DFT results

tetragonal VRhGa (I4mm) by r2SCAN → bulk resistivity × MFP, basal plane 13.85 10⁻¹⁶ Ω m², product of resistivity and electron mean free path along the c direction 7.853 10⁻¹⁶ Ω m²
tetragonal W2RhAl (I4/mmm), keeping the W2RhCo lattice by PBEsol → average nearest-neighbor distance 2.676 angstrom, mean Al-site bond distance (CN = 12) 2.681 angstrom
calcite calcium carbonate (R-3c), biaxially strained by +2.25% in the (10-10) plane by r2SCAN → strain-induced change in total energy 3.892 meV per atom, mean in-plane stress (negative in compression) 2.506 GPa
rhombohedral KNdSe2 (R-3m) by r2SCAN+SOC → maximum local spin moment 2.682 μ_B, magnitude of the largest atomic orbital magnetic moment 0.578 μ_B
tetragonal HfCuZn6 (P4/mmm) by r2SCAN → lowest ω_opt(Γ) (< 0 if imaginary) 50.46 cm-1
rhombohedral CsIrSe2 (R-3m), keeping the CsIrS2 lattice by DD-RSH-CAM → computed VBM–CBM gap 2.14 eV
orthorhombic osmium diboride by HSE06 → density of states N(E) averaged over approximately EF ± 0.2 eV 0.132 states/eV per atom
In4Al2AsPSb4 (C2), at 2 GPa by SevenNet-l3i5 (machine-learned potential) → lowest ω_opt(Γ) (< 0 if imaginary) 33.31 cm-1
L12 HfPt3 (Pm-3m) by HSE06 → density of states N(E) averaged over approximately EF ± 0.2 eV 0.052 states/eV per atom
RbNa2SbO4 (I-42m), +3% biaxial strain in the (001) plane, other dimensions held by HSE06 → computed Eg (direct) 4.341 eV
Al2PSb (P3m1), at 4 GPa by r2SCAN → mean atomic volume 23.5 Å³/atom
cubic ScCu4In (F-43m), +2.4% [001] uniaxial strain by OFR2 → mean atomic volume 14.3 Å³/atom
CaMn2P2 (P-3m1) by TPSS (remark: doubtful) → mean atomic volume 16.8 Å³/atom
tetragonal Ti2MoGa (P4/mmm) by PET-OMAD-S (machine-learned potential) (remark: without LO-TO splitting) → highest phonon wavenumber at q = 0 (without LO–TO splitting) 299 cm-1
rhombohedral LiAgTa2O6 (R3) by HISS → computed VBM–CBM gap 4.64 eV
orthorhombic La2InGa3Al4 (Amm2) by PBEsol (remark: without LO-TO splitting) → highest phonon wavenumber at q = 0 (without LO–TO splitting) 293 cm-1
rhombohedral Cu3Pt (R-3m) by optB86b-vdW (remark: doubtful: it includes the strain energy of another functional's geometry) → ΔEf -0.03 eV atom⁻¹; vs experimental value: Cu3Pt (Pm-3m): formation enthalpy = -43.19 kJ/mol (powder, direct synthesis calorimetry)
monoclinic Li2SiS3 (Cc) by PBEsol → K0 37 GPa
α-tin monoxide (P4/nmm), -1% [110] uniaxial strain by HSE06+D3(BJ) (remark: without LO-TO splitting) → highest phonon wavenumber at q = 0 (without LO–TO splitting) 514 cm-1
tetragonal SrMoF6 (I4/m) by vdW-DF-C09 (remark: doubtful: it includes the strain energy of another functional's geometry) → ΔEf -3.10 eV atom⁻¹
tetragonal Cs2SnCl5Br (I4mm) by PBEsol+D3 → ΔEf -1.72 eV atom⁻¹
rocksalt cadmium sulphide, under uniaxial strain of +4.5% in the [001] direction, other dimensions fixed by PBEsol+D3(BJ) (remark: without LO-TO splitting) → highest phonon wavenumber at q = 0 (without LO–TO splitting) 170 cm-1; vs experimental value: CdS (F-43m): highest zone-centre phonon = 246 cm⁻¹ (film, 4.1 nm, 100 K, in situ resonant Raman)
tetragonal YCuNiB2C (I-4m2) by r2SCAN → phonon-limited basal-plane resistivity at 300 K 28.00 uOhm cm, ρc (phonon-limited, 300 K) 40.61 uOhm cm, total EPC strength λ 0.772, 300 K electron mean free path 4.162 nm
monoclinic AuSn2Bi3 (Cc) by PBEsol → ΔEf 0.13 eV atom⁻¹
CaGa2SiN4 (I-42m), at 6 GPa by r2SCAN+D3(BJ) → lowest ω_opt(Γ) (< 0 if imaginary) 204.3 cm-1, mean high-frequency relative permittivity 5.344, n_avg (long-wavelength limit, mean over directions) 2.312, Δn (ne − no) -0.073
Ra2AuInO4 (P4/mmm), +0.75% biaxial strain in the (110) plane by HSE06 → lowest ω_opt(Γ) (< 0 if imaginary) 54.01 cm-1
tetragonal PdCu4 (I4/m) by PBEsol → mean atomic volume 12.0 Å³/atom; vs experimental value: PdCu4 (P42/m): volume = 12.44 Å³/atom (diffraction)
orthorhombic Ti2TaAl5 (Pmmm) by HSE06 → lowest ω_opt(Γ) (< 0 if imaginary) 146.2 cm-1
MnS2 (P-3m1) by LDA → density of states N(E) averaged over approximately EF ± 0.2 eV 0.778 states/eV per atom, ⟨vF⟩ 3.100 10⁵ m/s, DOS spin polarization near EF -21.55 %, maximum local spin moment 2.114 μ_B; vs experimental value: MnS2 (Pa-3): ordered moment = 5 μB (for Mn, 4.2 K)
TiZrMoIr (F-43m) by PET-OMat-S (machine-learned potential) → mean atomic volume 16.7 Å³/atom
hexagonal Sr2Ag6AlGa3 (P-6m2) by vdW-DF-cx → ΔEf -0.27 eV atom⁻¹
HfZrN2O (I4mm) by PBEsol → computed VBM–CBM gap 1.65 eV